DFT results

Formula, Space group, System, Method, Remark, Result, measured
anatase (TiO2), -, ε_biax = -3% in the (110) plane, GFN1-xTB (tight binding), -, strain energy 13.18 meV/atom; average in-plane stress (tensile positive) -7.150 GPa, -
AuIn2Sn2Sb, R3m, -1.2% biaxial strain in the (0001) plane, r²SCAN, doubtful, strain energy 1.626 meV/atom, -
NbNiSi4, F222, -, LDA, -, DOS near EF (about ±0.2 eV) 0.705 states/eV per atom, -
cubic Hf4Mn7Si6, Im-3m, -, GGA-PBE, -, formation enthalpy -0.52 eV/atom, -
monoclinic BaZrFe4P4, C2/m, ε_biax = +0.8% in the (100) plane, PET-OMat-S (machine-learned potential), -, cell volume per atom 15.2 Å³ per atom, -
W2Mo2Te5SSe2, Cm, -2.4% biaxial strain in the (100) plane, rVV10, doubtful, directionally averaged hole effective mass (harmonic mean) 2.211 mₑ, -
Ge4SSe2Te, Pm, -, rev-vdW-DF2, -, cell volume per atom 24.1 Å³ per atom, -
cubic In2Ge2O7, Fd-3m, under 2 GPa, GGA-PBEsol, -, directionally averaged hole effective mass (harmonic mean) 1.808 mₑ, -
In2GaP3, P3m1, -, r²SCAN+D4, -, theoretical smallest valence-to-conduction band gap at the same k-point 0.995 eV, -
rhombohedral Mg2AsI, R3m, -, PBE+D3(BJ), -, compression modulus 27 GPa, -
tetragonal LaAgTa2O7, I-4m2, +2% uniaxial strain parallel to [110], GGA-PBE, -, strain energy 2.760 meV/atom; uniaxial tensile stress (negative in compression) 3.088 GPa, -
hexagonal CrP, P63/mmc, -, GGA-PBEsol, -, cell volume per atom 15.1 Å³ per atom, CrP (Pnma): volume 12.47 Å³/atom (diffraction)
tetragonal CuInTe2, I-42d, ε_biax = +1.5% in the (110) plane, GGA-PBE, -, out-of-plane strain ε⊥ for the (110) orientation -1.058 %, -
orthorhombic ZrSi2O6, C222, under 4 GPa, r²SCAN, -, theoretical VBM–CBM gap 5.60 eV, -
orthorhombic HfVO4, Cmmm, ε_biax = -1.5% in the (001) plane, CHGNet 0.3.0 (machine-learned potential), -, strain energy 4.570 meV/atom; average in-plane stress (tensile positive) -4.227 GPa, -
Sn2S3Se, Cm, -1.5% biaxial strain in the (100) plane, PBE+D3(BJ), -, strain energy 4.666 meV/atom; average in-plane stress (tensile positive) -2.188 GPa, -